First-principles data

HfTi₃O₅ (C2) was studied in r2SCAN+U, where its crystal density equals 6.35 g/cm^3, its decomposition energy ΔEd (compound minus competing phases) equals 270 meV/atom and its N(EF) equals 0.20 per eV per atom.

Cu₂Th₂O₇ (Fd-3m) (double counting: following, kelvin: 600) was studied in r2SCAN+DMFT at 600 K, where its proportion of states on the magnetic ions at the poorer edge of the DMFT band gap, defined as 0 if the gap is absent or set by a broad band equals 0.00 %.

AlSnAsO4 (P21/m) was studied in r2SCAN+rVV10, where its formation energy per atom equals -2.03 eV atom⁻¹.

Nb₃Mo₂C (P4₁32) was studied in r2SCAN meta-GGA, where its atomic volume equals 15.3 Å^3/atom.

A (110) slab of gallium oxide (Ga₂O₃) (I4/m) was studied in r2SCAN meta-GGA, where its VBM depth below vacuum equals 7.26 eV.

Y₃ThFe₆Rh₂Ge₈ (Cm) was studied in r2SCAN meta-GGA, where its net spin moment equals 0.00 μ_B/atom.

Within r2SCAN meta-GGA, barium tetraborate (BaB₄O₇) (Pmn2₁) is found to have a modulus of rigidity of 129 GPa and a Young's modulus of elasticity of 308 GPa.

Mn₅Al₂Si₃ (C2/m) was studied in r2SCAN meta-GGA, where its atomic volume equals 12.6 Å^3/atom.

Within r2SCAN+D4, Ge3Sb2Se3 (Pm-3m) is found to have a formation energy per atom of 0.00 eV atom⁻¹.

Within r2SCAN+rVV10, MgZrAs₂Se₆ (C2/m) is found to have a crystal density of 5.15 g/cm^3, a decomposition energy ΔEd (compound minus competing phases) of 43 meV/atom and an E_coh of 3.81 eV atom⁻¹.

BeAlAsTe (R3m) was studied in r2SCAN meta-GGA, where its crystal density equals 4.33 g/cm^3, its decomposition energy ΔEd (compound minus competing phases) equals 18 meV/atom and its E_coh equals 3.66 eV atom⁻¹.

CuAl3O5 (P21/m) was studied in r2SCAN meta-GGA, where its crystal density equals 4.38 g/cm^3, its decomposition energy ΔEd (compound minus competing phases) equals 28 meV/atom and its E_coh equals 6.03 eV atom⁻¹.

V₃SeF₇ (C2/c) was studied in r2SCAN+U, where its net spin moment equals 0.00 μ_B/atom.

Within r2SCAN meta-GGA, Ca₃NbO₅ (P2₁/c) is found to have a formation energy per atom of -3.10 eV atom⁻¹.

Bi₄Fe₂O₉ (P1) was studied in r2SCAN+rVV10, where its noncollinear stabilization energy relative to the most stable collinear configuration equals 15.3 meV per magnetic atom, its noncollinear stabilization energy with the crystal structure held fixed equals 8.5 meV per magnetic atom, its noncoplanar stabilization energy relative to the most stable coplanar or collinear spin configuration equals 0.9 meV per magnetic atom, its stabilisation energy of the lowest-energy order found (collinear or non-collinear) with respect to the candidate's own magnetic order equals 15.3 meV per magnetic atom, its spin-spin angle θij of the nearest noncollinear pair equals 125 ° and its net magnetisation per magnetic atom with non-collinear spins allowed equals 0.00 Bohr magnetons.

yttrium oxide (Y₂O₃) (Pnma) (spin polarization neglected) was studied in r2SCAN+U, where its atomic volume equals 14.1 Å^3/atom. Experimentally, Y2O3 (Ia-3) has a volume of 14.91 Å³/atom (diffraction).

Within DFT (PBEsol), HfNbO4 (I41md) is found to have a crystal density of 7.65 g/cm^3 and a N(EF) of 0.35 per eV per atom.

MgMo2O7 (C2) was studied in r2SCAN meta-GGA, where its crystal density equals 3.57 g/cm^3, its decomposition energy ΔEd (compound minus competing phases) equals 21 meV/atom and its E_coh equals 5.59 eV atom⁻¹.

PtHfTeSe6 (P-3m1) was studied in r2SCAN+rVV10, where its formation energy per atom equals -0.65 eV atom⁻¹.

In2TaO5 (P-1) was studied in r2SCAN meta-GGA, where its formation energy per atom equals -2.31 eV atom⁻¹.

Within r2SCAN meta-GGA, TiNbSn₂ (Pm) (spin polarization neglected) is found to have a calculated electronic band gap of 0.00 eV.

Within r2SCAN meta-GGA, Na₂NiSiO₄ (P2/m) is found to have an atomic volume of 9.5 Å^3/atom.

Within r2SCAN+rVV10, Sc₂SbTe₃ (P-3m1) is found to have a net spin moment of 0.00 μ_B/atom.

Within r2SCAN+rVV10, GdBrCl (P6₃mc) is found to have a crystal density of 5.41 g/cm^3, a decomposition energy ΔEd (compound minus competing phases) of 4 meV/atom and an E_coh of 4.56 eV atom⁻¹.

Within r2SCAN meta-GGA, the (20-1) ordered Sn₀.₅Ge₀.₅ surface (P2₁/m) is found to have a surface energy σ of 0.84 J/m2.

TaVCrB₂ (I4/m) was studied in r2SCAN meta-GGA, where its modulus of rigidity equals 214.1 GPa and its Young's modulus of elasticity equals 508 GPa.

Within r2SCAN+rVV10, PdScAlTe₅ (P4/nmm) is found to have a crystal density of 6.44 g/cm^3, a decomposition energy ΔEd (compound minus competing phases) of 291 meV/atom, an E_coh of 3.57 eV atom⁻¹ and a N(EF) of 0.34 per eV per atom.

Within r2SCAN+rVV10, SbB₂CO₆ (P1) is found to have a formation energy per atom of -1.91 eV atom⁻¹.

Within r2SCAN+rVV10, YBi₂SbTe₆ (Pm) is found to have an atomic volume of 34.5 Å^3/atom.

FeScGeSe5 (P-1) was studied in r2SCAN+rVV10, where its maximum on-site magnetic moment equals 3.40 Bohr magnetons, its magnetization equals 0.00 T and its lowest energy among non-FM spin configurations, referenced to FM equals -197 meV per magnetic atom.

Within r2SCAN+rVV10, MoNSeO₇ (P2₁/c) is found to have a crystal density of 3.55 g/cm^3, a decomposition energy ΔEd (compound minus competing phases) of 18 meV/atom and an E_coh of 4.46 eV atom⁻¹.

Within r2SCAN meta-GGA, Mn₃IrB (Pm-3m) is found to have a formation energy per atom of -0.02 eV atom⁻¹.